formula & symmetry & method & result & experiment \\
\hline
Co$_5$TiSc$_2$Si$_2$ & P4/mbm & r2SCAN meta-GGA & DOS at the Fermi level 0.21 per eV per atom & - \\
Ti$_3$O$_5$ & Cmc2$_1$ & HSE06 hybrid DFT & computed VBM–CBM gap 1.33 eV & Ti3O5 (C2/m): band gap = 0.14 eV \\
VInSe$_2$ & Cm & r2SCAN+rVV10 & E$_{form}$ -0.73 eV/atom & - \\
GaBa$_6$Si$_2$ & Immm & r2SCAN meta-GGA & E$_{form}$ -0.34 eV/atom & - \\
SrAgRbCl$_4$ & P2$_1$/m & r2SCAN+rVV10 & electron DOS effective mass 0.46 m₀; N$_c$ at 300 K 7.9e+18 cm^-3; gap to the next-higher conduction band 1.38 eV; valence-band hole effective mass 2.2 m₀; density of states effective mass of holes 5.9 m₀; valence band effective density of states N$_v$ at 300 K 3.6e+20 cm^-3 & - \\
FeCeLi$_2$H$_8$ & P2/m & r2SCAN meta-GGA & mean Bader charge on lithium atoms 0.87 e; mean Bader charge on cerium atoms 1.92 e; mean Bader charge on iron atoms 0.56 e; mean Bader charge on hydrogen atoms -0.53 e & - \\
ZnTi$_5$ & Cmmm & r2SCAN meta-GGA & bulk modulus B$_0$ 108 GPa & - \\
Sr2NiAuN & P4/mmm & r2SCAN meta-GGA & unscreened Drude plasma energy 3.56 eV; lowest unscreened intraband plasma energy over electric-field directions 2.84 eV; energy of the lowest plasmon mode 2.96 eV; width of the transparency window above the plasmon 0.00 eV; solar energy absorption of an opaque layer 50 %; fraction of daylight transmitted by a 10-nm-thick film 46 % & - \\
In$_9$MgSc$_2$ & P4/mmm & r2SCAN meta-GGA & computed VBM–CBM gap 0.00 eV & - \\
Mg$_3$Sc & Fm-3m & r2SCAN meta-GGA & orbital-resolved DOS at E$_F$ for Sc 3d (eV⁻¹ per Sc atom) 1.22 & - \\
C$_{13}$H$_9$BCl$_3$N & P-1 & r2SCAN+rVV10 & elastic modulus c$_{11}$ 33.0 GPa; elastic modulus c$_{12}$ 8.9 GPa; elastic modulus c$_{13}$ 6.7 GPa; elastic modulus c$_{22}$ 15.4 GPa; elastic modulus c$_{23}$ 9.4 GPa; elastic modulus c$_{33}$ 22.8 GPa & - \\
Ca2Sn3 & P4/mbm & r2SCAN meta-GGA & perceptual lightness L* 79; CIE a* 3; yellowness (b*) 7; chroma C* 8 & - \\
Bi4InSe7 & P-3m1 & r2SCAN+rVV10 & Se 4p orbital occupancy per atom 4.5; occupied Se 4p band center relative to the Fermi level -3.32 eV & - \\
TaCrCa$_2$O$_6$ & I4/m & r2SCAN+U & Cr 3d orbital occupancy per atom 4.1; centre of gravity of the occupied Cr 3d states with respect to the top of the valence band -2.40 eV; Ta 5d orbital occupancy per atom 2.4; centre of gravity of the occupied Ta 5d states with respect to the top of the valence band -4.87 eV; O 2p orbital occupancy per atom 5.1; centre of gravity of the occupied O 2p states with respect to the top of the valence band -3.37 eV & - \\
FeNiPd & I4mm & r2SCAN meta-GGA & reflectance at 450 nm 62 %; reflectance at 550 nm 64 %; reflectance at 633 nm 66 %; reflectance at 650 nm 66 % & - \\
CsIn2Br3 & Pmc21 & r2SCAN+rVV10 & Cs 5p orbital occupancy per atom 6.0; centre of gravity of the occupied Cs 5p states with respect to the top of the valence band -8.25 eV; In 5s orbital occupancy per atom 1.7; centre of gravity of the occupied In 5s states with respect to the top of the valence band -3.10 eV; In 5p orbital occupancy per atom 1.1; Br 4p orbital occupancy per atom 5.5 & - \\